* HfSiC2 (space group P63mc): PBE average volume per atom 13 Å3/atom
* CdAl2O4 (cadmium aluminum oxide) (space group I41/amd), Tl at the Cd position (Tl_Cd), site fraction 1/4: r2SCAN+D3(BJ) (remark: doubtful) net spin magnetisation per cell 0.375 μ_B, max. atomic spin moment ms 0.101 μ_B
* Al3P2As (space group I-4m2): PBEsol (remark: doubtful: it includes the strain energy of another functional's geometry) formation enthalpy -0.5 eV atom⁻¹
* Fe2CoNi (space group Pmmm), (110)-oriented surface, 6.1 Å thin film: MEAM (force field) surface energy σ 2.0 J/m²
* Ca2SnO4 (space group Pbam): r2SCAN+rVV10 average volume per atom 13 Å3/atom [experiment: volume = 13.02 Å³/atom (diffraction)]
* ordered Hf0.5Zr0.5 (space group P-6m2), (11-20)-oriented surface, 4.8 Å thin film: PBEsol electronic DOS in a window of about ±0.2 eV centered on the Fermi energy 1.346 states/eV per atom
* Hf4Se3STe4, nanosheet: HSE06 (remark: doubtful: it includes the strain energy of another functional's geometry) alloy formation energy referenced to the corresponding HfSeTe and HfSTe sheets -2.307 meV/atom
* BiSb5As6 (space group Cm): PBE electronic DOS in a window of about ±0.4 eV centered on the Fermi energy 0.177 states/eV per atom, energy relative to the composition-weighted average of SbAs and BiAs in their C2/m forms 1.140 meV/atom